First-principles data

DFT (PBEsol) run on gallium(III) antimonide (GaSb), (10-10)-oriented film, roughly 8 Å in thickness, outermost Sb sites occupied by As finished: theoretical bandgap = 0.7 eV
optB88-vdW run on InAlAsSb (R3m) finished: theoretical bandgap = 0.0 eV
HSE06@PBE run on SnGe2C3(010) surface (Imm2), H-terminated 15.0 Å slab finished: theoretical bandgap = 2.4 eV
DFT-LDA run on 2H-cadmium diiodide finished: theoretical bandgap = 2.1 eV [experiment: band gap 3.48 eV (an indirect gap, at 77 K, by optical absorption, on a single crystal)]
PBE0@PBE run on Ga2AlIn3P4As2 (Cm) finished: theoretical bandgap = 2.1 eV
HSE06+D3(BJ) run on GdInN2(11-20) surface (R-3m), 5.2 Å thick film finished: theoretical bandgap = 0.2 eV
HSE06 hybrid DFT run on tetragonal SiS2 (I-42d) finished: theoretical bandgap = 4.3 eV
GW (G0W0 from PBE) run on InGaS2 (Pmn21) finished: theoretical bandgap = 2.2 eV
HSE06@PBE run on Ge2SSe (P21/m), freestanding sheet, 1 ML finished: theoretical bandgap = 2.1 eV [experiment: bulk Ge2SSe (alloy, Pnma): band gap 1.38 eV (polarised absorption and photoreflectance)]
HSE06@PBE run on CdZn2S2Se (P3m1) finished: theoretical bandgap = 1.6 eV
HSE06@PBE run on hafnium(IV) oxide (HfO2) (P42/nmc), (100) slab, 3.6 Å thick film finished: theoretical bandgap = 5.7 eV [experiment: bulk HfO2 (monoclinic, P21/c): band gap 5.7 eV]
r2SCAN+rVV10 run on GaAlNAs (P3m1) finished: theoretical bandgap = 0.0 eV
PBE+D3 run on MgZnO2 (P4/mmm), (110) surface, 8.5 Å film finished: theoretical bandgap = 1.3 eV [experiment: Mg0.5Zn0.5O (alloy): band gap 4.5 eV (film)]
DFT (PBEsol) run on Nb2As3P (Cm) finished: theoretical bandgap = 0.0 eV
revPBE+D3(BJ) run on MgZnCd4O6 (C2) finished: theoretical bandgap = 0.3 eV
DFT-LDA run on InAlAsP (Pmn21) finished: theoretical bandgap = 0.8 eV
HSE06@PBE run on α-quartz beryllium difluoride(0001) surface, 10.6 Å thick film finished: theoretical bandgap = 9.4 eV
HSE06@PBE run on γ-lithium aluminium oxide(001) surface, 7.8 Å thick film finished: theoretical bandgap = 5.5 eV
PW91 run on rock-salt titanium(IV) carbide(001) surface (Fm-3m), 12.9 Å thick film finished: theoretical bandgap = 0.0 eV
DFT-LDA run on 3R-molybdenum(IV) selenide finished: theoretical bandgap = 0.7 eV [experiment: MoSe2 (R3m): optical gap 1.54 eV (nanostructure, 1 layer, photoluminescence)]
r2SCAN+D3(BJ) run on hafnium trisulphide (HfS3) (P21/m) finished: theoretical bandgap = 1.4 eV [experiment: band gap 2.45 eV (monoclinic P2_1/m, single crystal, UV-VIS absorption)]
HSE06@PBE run on AlB2P2As (P3m1), (11-20) surface, 8.7 Å film finished: theoretical bandgap = 1.2 eV
DFT-LDA run on 2H-aluminum monophosphide finished: theoretical bandgap = 1.8 eV [experiment: AlP (F-43m): band gap 2.45 eV (300 K, indirect absorption edge)]
DFT-LDA run on In2GaP2As(010) surface (Imm2), 18.3 Å thick film finished: theoretical bandgap = 0.8 eV
HSEsol run on InGa2Al2Sb5(11-20) surface (R3m), 8.9 Å thick film finished: theoretical bandgap = 1.2 eV
TPSS run on LaY (P-6m2) finished: theoretical bandgap = 0.0 eV [experiment: LaY (phase not stated): band gap 0 eV (a metal, no gap)]
HSE03 run on hafnium zirconate (HfZrO4) (Pmmn), (010) slab, 5.4 Å thick film finished: theoretical bandgap = 3.8 eV
r2SCAN meta-GGA run on RuTe2 (Pa-3), (001) surface, 12.8 Å film finished: theoretical bandgap = 0.5 eV [experiment: bulk RuTe2 (Pa-3): band gap 0.39 eV (single crystal, optical absorption)]
DFT (PBEsol) run on BiPd(11-20) surface (P63/mmc), 6.4 Å thick film finished: theoretical bandgap = 0.0 eV [experiment: bulk BiPd (orthorhombic, Cmc21): band gap 0 eV (a metal, no gap)]
vdW-DF run on In3Ga2PAs4(11-20) surface (R3m), 6.3 Å thick film finished: theoretical bandgap = 0.6 eV
DFT (PBE) run on MgZn4S5 (R3m), (11-20) surface, 3.9 Å film finished: theoretical bandgap = 3.1 eV
PBE+D3 run on Na4AgCl5(100) surface (Immm), 8.0 Å thick film finished: theoretical bandgap = 2.5 eV